C12H36Br2P4Tc (I-42m): calculated and measured properties

Lattice constant a: calculated: rVV10 9.389 Å | expt.: 9.477 Å (150 K, X-ray diffraction)
Lattice constant c: calculated: rVV10 11.95 Å | expt.: 12.123 Å (150 K, X-ray diffraction)